Calculated properties

formula, symmetry, method, result, expt.
GaScMgO4, R3m, MACE-MPA-0 (machine-learned potential), isotropic shear modulus μ (Hill approximation) 63.46 GPa; Hill-averaged Young's modulus 167.3 GPa; elastic constant C11 241.6 GPa; elastic constant C12 124.1 GPa; elastic constant C13 104.9 GPa; elastic constant C33 229.8 GPa, -
ZnCdGeS4, Imma, PET-MAD-S 1.6+D3(BJ) (machine-learned potential), isotropic shear modulus μ (Hill approximation) 25.85 GPa; Hill-averaged Young's modulus 70.06 GPa; Voigt-Reuss-Hill Poisson ratio ν_VRH 0.355; polycrystalline P-wave velocity 5.044 km s⁻¹; v_t (polycrystal) 2.392 km s⁻¹; elastic Debye temperature θ_D 295.7 K, -
Al3Cu4Ru3, Pm, PET-MAD-S 1.6 (machine-learned potential), isotropic shear modulus μ (Hill approximation) 39.56 GPa; Hill-averaged Young's modulus 110.3 GPa; Voigt-Reuss-Hill Poisson ratio ν_VRH 0.394, -
NaLi7B4O10, P1, MACE-MPA-0 (machine-learned potential), isotropic shear modulus μ (Hill approximation) 26.45 GPa; Hill-averaged Young's modulus 67.37 GPa; ω_max(Γ) of the simulation cell 1339 cm⁻¹; Voigt-Reuss-Hill Poisson ratio ν_VRH 0.274; polycrystalline P-wave velocity 6.351 km s⁻¹; v_t (polycrystal) 3.546 km s⁻¹, -
WNbTaC3, I4mm, PET-MAD-S 1.6 (machine-learned potential), isotropic shear modulus μ (Hill approximation) 128.4 GPa; Hill-averaged Young's modulus 333.7 GPa; elastic constant C11 465.4 GPa; elastic constant C12 277.8 GPa; elastic constant C13 125.2 GPa; elastic constant C33 511.4 GPa, -
MoTiN, I-4m2, PET-OMAD-S (machine-learned potential), isotropic shear modulus μ (Hill approximation) 105.7 GPa; Hill-averaged Young's modulus 273.6 GPa; elastic constant C11 428.7 GPa; elastic constant C12 128.5 GPa; elastic constant C13 165.5 GPa; elastic constant C33 256.9 GPa, -
NbTa2CN2, Amm2, MACE-MPA-0 (machine-learned potential), isotropic shear modulus μ (Hill approximation) 92.58 GPa; Hill-averaged Young's modulus 250.5 GPa; Voigt-Reuss-Hill Poisson ratio ν_VRH 0.353; polycrystalline P-wave velocity 5.866 km s⁻¹; v_t (polycrystal) 2.796 km s⁻¹; elastic Debye temperature θ_D 414.1 K, -
Ta2HfGe2Si4, C222, PET-OMat-S (machine-learned potential), isotropic shear modulus μ (Hill approximation) 107.0 GPa; Hill-averaged Young's modulus 262.4 GPa, -
ilmenite-type TaLiO3, -, PET-OMAD-S (machine-learned potential), isotropic shear modulus μ (Hill approximation) 33.21 GPa; Hill-averaged Young's modulus 88.50 GPa; elastic constant C11 222.8 GPa; elastic constant C12 114.0 GPa; elastic constant C13 23.90 GPa; elastic constant C33 111.0 GPa, "TaLiO3 (R3c): Young's modulus = 200 GPa (approximate value); TaLiO3 (trigonal, R3c): shear modulus = 92.02 GPa (298 K, Hill average of measured adiabatic single-crystal elastic constants)"
MgZnCdO3, Cm, PBEsol, isotropic shear modulus μ (Hill approximation) 30.84 GPa; Hill-averaged Young's modulus 85.25 GPa; ω_max(Γ) of the simulation cell 563.4 cm⁻¹; ΔE_mix vs. P3m1 MgZn2O3 and P3m1 MgCd2O3 0.357 meV/atom; Voigt-Reuss-Hill Poisson ratio ν_VRH 0.382; polycrystalline P-wave velocity 5.542 km s⁻¹, -
diamond cubic Si, -, PBE, isotropic shear modulus μ (Hill approximation) 62.71 GPa; Hill-averaged Young's modulus 152.4 GPa; elastic constant C11 153.3 GPa; elastic constant C12 56.86 GPa; elastic constant C44 74.77 GPa; Voigt-Reuss-Hill Poisson ratio ν_VRH 0.215, "shear modulus = 66.5 GPa, Young's modulus = 163 GPa (single crystal, listed for {111} crack plane), C11 = 166 GPa (diamond, ultrasonic wave propagation), C12 = 64 GPa (cubic, single crystal, 298 K), C44 = 79.6 GPa (cubic, single crystal, 298 K), Poisson's ratio = 0.279"
WTaGe2Si2, Amm2, MACE-MPA-0 (machine-learned potential), isotropic shear modulus μ (Hill approximation) 132.3 GPa; Hill-averaged Young's modulus 322.3 GPa; Voigt-Reuss-Hill Poisson ratio ν_VRH 0.218; polycrystalline P-wave velocity 5.873 km s⁻¹; v_t (polycrystal) 3.525 km s⁻¹; elastic Debye temperature θ_D 473.7 K, -
ZnCd2MgTe3Se, P1, MACE-MPA-0 (machine-learned potential), isotropic shear modulus μ (Hill approximation) 14.80 GPa; Hill-averaged Young's modulus 39.36 GPa; ω_max(Γ) of the simulation cell 252.0 cm⁻¹; ΔE_mix vs. I-4 MgCd2ZnTe4 and I-4 MgCd2ZnSe4 5.807 meV/atom; Voigt-Reuss-Hill Poisson ratio ν_VRH 0.330; polycrystalline P-wave velocity 3.430 km s⁻¹, -
NbTiSi4, F222, MACE-MPA-0 (machine-learned potential), isotropic shear modulus μ (Hill approximation) 122.0 GPa; Hill-averaged Young's modulus 299.5 GPa, -
Al4PAs2Sb, P-42m, GFN1-xTB (tight binding), isotropic shear modulus μ (Hill approximation) 25.37 GPa; Hill-averaged Young's modulus 67.92 GPa; elastic constant C11 93.37 GPa; elastic constant C12 57.58 GPa; elastic constant C13 58.67 GPa; elastic constant C33 95.40 GPa, -
Hf2BiLiO6, R3, SevenNet-l3i5 (machine-learned potential), isotropic shear modulus μ (Hill approximation) 52.33 GPa; Hill-averaged Young's modulus 134.3 GPa; elastic constant C11 187.1 GPa; elastic constant C12 76.34 GPa; elastic constant C13 60.82 GPa; elastic constant C33 164.4 GPa, -